{"formula": "Lu3Os4Si13", "sg": "No. 223", "xc": "r²SCAN", "atomic volume [Å^3/atom]": 16.6}
{"formula": "Sc3Zr3FeBi2", "sg": "No. 189", "xc": "r²SCAN", "atomic volume [Å^3/atom]": 23.1}
{"formula": "BaMg6Bi4", "sg": "No. 139", "xc": "r²SCAN+rVV10", "atomic volume [Å^3/atom]": 29.9}
{"formula": "Ba6Sn2NF", "sg": "Fm-3m", "xc": "r²SCAN+rVV10", "atomic volume [Å^3/atom]": 33.2}
{"formula": "Tl(H2)(SH)", "sg": "No. 26", "xc": "r²SCAN+rVV10", "atomic volume [Å^3/atom]": 19.2}
{"formula": "Rb3AsS4", "sg": "No. 217", "xc": "r²SCAN+rVV10", "atomic volume [Å^3/atom]": 30.7}
{"formula": "Ag6Ga", "sg": "No. 148", "xc": "r²SCAN", "atomic volume [Å^3/atom]": 17.2}
{"formula": "MgHf3Ir4", "sg": "No. 166", "xc": "r²SCAN", "atomic volume [Å^3/atom]": 16.9}
{"formula": "Sn3As2Te2S4", "sg": "R-3m", "xc": "r²SCAN+rVV10", "atomic volume [Å^3/atom]": 24.8}
{"formula": "Mg14CuAl", "sg": "No. 187", "xc": "r²SCAN", "atomic volume [Å^3/atom]": 21.0}
{"formula": "Ba2ZnSbO6", "sg": "No. 166", "xc": "r²SCAN", "atomic volume [Å^3/atom]": 14.4}
{"formula": "Y2PtGe2", "sg": "No. 127", "xc": "r²SCAN", "atomic volume [Å^3/atom]": 20.2}
{"formula": "Ca2ZrRh4As3", "sg": "No. 115", "xc": "r²SCAN", "atomic volume [Å^3/atom]": 18.3}
{"formula": "Y2NiIrAl4", "sg": "No. 38", "xc": "r²SCAN", "atomic volume [Å^3/atom]": 18.4}
{"formula": "BaRu4Si4", "sg": "No. 86", "xc": "r²SCAN", "atomic volume [Å^3/atom]": 17.1}
{"formula": "TiTa4Mo5", "sg": "No. 123", "xc": "r²SCAN", "atomic volume [Å^3/atom]": 16.4}
{"formula": "Li3CeY2Se6", "sg": "C2/m", "xc": "r²SCAN", "atomic volume [Å^3/atom]": 24.0}
{"formula": "LiNbO3", "sg": "No. 12", "xc": "r²SCAN", "atomic volume [Å^3/atom]": 12.1, "lab value": "LiNbO3 (R3c): volume 10.63 Å³/atom (293 K, diffraction)"}
{"formula": "Y2Al3Si4", "sg": "No. 64", "xc": "r²SCAN", "atomic volume [Å^3/atom]": 18.2}
{"formula": "Tl3YBi2S6", "sg": "No. 12", "xc": "r²SCAN+rVV10", "atomic volume [Å^3/atom]": 26.4}
{"formula": "Sc2OsRh", "sg": "No. 225", "xc": "r²SCAN", "atomic volume [Å^3/atom]": 16.4}
{"formula": "Zr2Mn4P3", "sg": "No. 189", "xc": "r²SCAN", "atomic volume [Å^3/atom]": 13.9}
{"formula": "Rh5Pt4Zn", "sg": "No. 47", "xc": "r²SCAN", "atomic volume [Å^3/atom]": 14.3}
{"formula": "Ra2Eu(BO3)2", "sg": "No. 12", "xc": "r²SCAN", "atomic volume [Å^3/atom]": 15.4}